We ran DFT (r2SCAN) on Rb4NaAgLi2Te4 (space group I-42m) and found that its V/N is 34.1 A^3/atom.
We ran DFT (r2SCAN) on Nb4W2CoAl (space group R-3m) and found that its V/N is 16.4 A^3/atom.
When Y2Ni5Si2 (space group P4/mmm) is calculated with DFT (r2SCAN), the V/N is 14.5 A^3/atom.
When Pd3Cu2 (space group R-3m) is calculated with TM, the V/N is 13.5 A^3/atom.
When PtV2Ge4 (space group R-3m) is calculated with DFT (r2SCAN), the V/N is 17.1 A^3/atom.
Experiment gives MgTi2O5 (Cmcm) a volume of 11.37 Å³/atom (diffraction). We ran SevenNet-0 (machine-learned potential) on karrooite (MgTi2O5) (space group Cmcm) and found that its V/N is 11.7 A^3/atom.
When Cs3CrO8 (space group I-42m) is calculated with revTPSS, the V/N is 18.4 A^3/atom.
When CoRuCu10 (space group Pm) is calculated with PET-OMat-S (machine-learned potential), the V/N is 12.0 A^3/atom.
When Ag8Sn (space group I4/mmm) is calculated with vdW-DF2, the V/N is 21.0 A^3/atom.
We ran PET-OMat-S (machine-learned potential) on POF (space group P4_12_12) and found that its V/N is 16.6 A^3/atom.
When LiCuAg3Zn4 (space group Imm2) (+1% biaxial strain in the (010) plane) is calculated with DFT (r2SCAN), the V/N is 14.9 A^3/atom.
When RbYbSe2 (space group R-3m) ((0001) plane strained biaxially by -0.5%) is calculated with OFR2, the V/N is 28.5 A^3/atom.